crystal & symmetry & system & theory & remark & theoretical E$_{gap}$ [eV] & observed \\
\hline
BaTiH4 & R-3m & (11-20) surface, 3.4 Å film & GGA-PBEsol & - & 0.0 & - \\
monoclinic PbZr$_3$O$_7$ & P2$_1$/m, #11 & - & r²SCAN50 & - & 6.9 & - \\
Li2SiO3 & Cmc21 & (110) surface, 14.0 Å film & HSE06@PBE & - & 5.9 & - \\
monoclinic InGa$_2$AlO$_6$(100) & C2/c, #15 & 9.3 Å film & GGA-PBEsol & - & 2.5 & - \\
MgCuP & P63mc & (11-20) surface, 9.9 Å film & LDA & doubtful: the cells may differ in a second way, such as a distortion that only some of them made, so their differences needn't come from the stated change & 0.6 & - \\
tetragonal Y$_5$PdTe$_4$ & I4/m, #87 & - & HSE & - & 0.0 & - \\
tetragonal Y$_2$Zn$_2$Al(100) & P4/mbm, #127 & 6.9 Å film & HSE12 & - & 0.0 & - \\
VMoMnFeAl & R3m & (11-20) surface, 4.1 Å film & HSE & - & 0.0 & - \\
Li$_2$TlCl$_3$ & - & (010) slab, about 8 Å thick (on the ordered crystal's own axes), with Rb for the outermost Tl & optB88-vdW & - & 4.1 & - \\
Na$_2$Tl$_3$Br$_5$ & - & (100) slab, about 13 Å thick (on the ordered crystal's own axes), with Cs for the outermost Tl & HSE & - & 3.9 & - \\
Zr2C & R-3m & (11-20) surface, 5.0 Å film & HSE & - & 0.0 & - \\
CsBiN & C2/m & (010) surface, 8.1 Å film & HSE12s+SOC & - & 0.0 & - \\
tetragonal Pt$_2$Cu(001) & I4/mmm, #139 & 11.2 Å film & HSE & - & 0.0 & - \\
Au12Ge & Im-3 & - & r²SCAN & - & 0.0 & - \\
SrCuP & P-6m2 & (11-20) surface, 10.1 Å film & HSE & - & 0.8 & - \\
AuSnSb & P213 & (001) surface, 6.6 Å film & HSE & - & 0.0 & - \\
Ti3Au5 & P4/mmm & (110) surface, 7.2 Å film & HSE & - & 0.0 & - \\
orthorhombic IrB(010) & Pnma, #62 & 7.7 Å film & HSEsol & - & 0.0 & - \\
HfPtGe & P-62m & (10-10) surface, 11.6 Å film & r²SCAN & - & 0.0 & - \\
La3Pt2NiSn3 & P-62m & (10-10) surface, 6.6 Å film & HSE & - & 0.0 & - \\
orthorhombic Ba$_3$CaMg(001) & Cmcm, #63 & 12.5 Å film & HSE & - & 0.0 & - \\
MnCo2Pb & Fm-3m & - & OFR2 & - & 0.0 & - \\
FePt4Zn & P4/mmm & (110) surface, 3.9 Å film & HSE03 & - & 0.0 & - \\
orthorhombic ordered W$_{0.5}$Mo$_{0.5}$S$_2$ & Cmm2, #35 & - & HSEsol & - & 1.5 & W0.5Mo0.5S2 (alloy, P63/mmc): band gap = 1.4 eV (photoluminescence at ambient conditions) \\